Simulation summary

According to HSE, K2SiH2F4 [No. 44] has a theoretical band gap of 7.4 eV.

According to HSE, SrCdO2 (strontium cadmium oxide) [No. 166] has a theoretical band gap of 3.2 eV.

According to r²SCAN, BiAlWO6 (bismuth aluminum tungsten oxide) [No. 143] has a theoretical band gap of 2.6 eV.

At the HSE level, CaIr2P2 [P3221] shows a theoretical band gap of 0.8 eV.

According to HSE, Rb2Cd(SeO3)2 [No. 166] has a theoretical band gap of 5.3 eV. As measured, Rb2Cd(SeO3)2 (R-3m) has a band gap of 4.75 eV (powder, UV-vis diffuse reflectance).

According to DD-RSH-CAM with spin-orbit coupling, Ga4P4Se3S13 [No. 1] has a theoretical band gap of 3.7 eV.

At the GW (G0W0@r²SCAN) level, Li2MgGeS4 [No. 82] (start: r²SCAN) shows a theoretical band gap of 5.0 eV.

According to r²SCAN, SnP3 (tin phosphide) [No. 166] has a theoretical band gap of 0.0 eV.

According to HSE, BaHSBr [No. 160] has a theoretical band gap of 5.1 eV.

According to r²SCAN+rVV10, NaLaSnSe4 [Ama2] has a theoretical band gap of 1.9 eV.

According to r²SCAN+rVV10, KNa4Cl5 [R-3m] has a theoretical band gap of 5.8 eV.

At the r²SCAN level, Li2Ti2O5 (lithium titanium oxide) [No. 37] shows a theoretical band gap of 4.4 eV.

At the HSE level, Bi4O7 (bismuth oxide) [No. 2] shows a theoretical band gap of 2.2 eV. Measurements on Bi4O7 (P-1) find a band gap of 1.89 eV (optical gap quoted from earlier work).

At the HSE level, K3HBr2 [P-3m1] shows a theoretical band gap of 4.6 eV.

According to HSE, Be2AlF7 (beryllium aluminum fluoride) [No. 4] has a theoretical band gap of 10.7 eV.

According to HSE, LiCaP (lithium calcium phosphide) [No. 129] has a theoretical band gap of 1.8 eV.

According to HSE, FeNiP4 (iron nickel phosphide) [No. 4] has a theoretical band gap of 1.0 eV.

According to HSE, HfZrO2Se2 [No. 160] has a theoretical band gap of 2.2 eV.

According to HSE, ZnIn2Te4 (zinc indium telluride) [No. 121] has a theoretical band gap of 1.4 eV. Measurements on ZnIn2Te4 (I-4) find a band gap of 1.4 eV (roughly, a direct gap, at an unstated temperature, by optical absorption).

According to r²SCAN, ThCl4 [I41/amd] has a theoretical band gap of 4.2 eV.

According to HSE, Ba2LuAsO6 [No. 225] has a theoretical band gap of 5.1 eV.

According to HSE, the K-Zn-Bi compound K4ZnBi2 [No. 166] has a theoretical band gap of 1.0 eV.

At the HSE level, NaCuHfSeS2 [No. 63] shows a theoretical band gap of 1.2 eV.

At the HSE level, TlLaMo2O8 (thallium lanthanum molybdenum oxide) [No. 126] shows a theoretical band gap of 4.7 eV.

At the HSE level, LiBiTe2 [Cm] shows a theoretical band gap of 0.8 eV.

According to r²SCAN+rVV10, KNa2PO4 [No. 31] has a theoretical band gap of 4.9 eV.

At the G0W0 with spin-orbit coupling level, BaHgTeS [No. 36] shows a theoretical band gap of 1.6 eV.

According to DD-r²SCANH with spin-orbit coupling, Cs2Se2O5 [No. 15] has a theoretical band gap of 7.3 eV.

According to HSE, CHAsO [No. 31] has a theoretical band gap of 3.8 eV.

At the r²SCAN level, Ba5Nb4O15 (barium niobium oxide) [No. 164] shows a theoretical band gap of 3.2 eV. Experiment gives Ba5Nb4O15 (P-3m1) a band gap of 3.85 eV (layered perovskite).

At the r²SCAN+rVV10 level, LiCa2ScSe4 (lithium calcium scandium selenide) [No. 65] shows a theoretical band gap of 1.8 eV.

According to HSE, NaY(PO4)F [No. 12] has a theoretical band gap of 7.5 eV.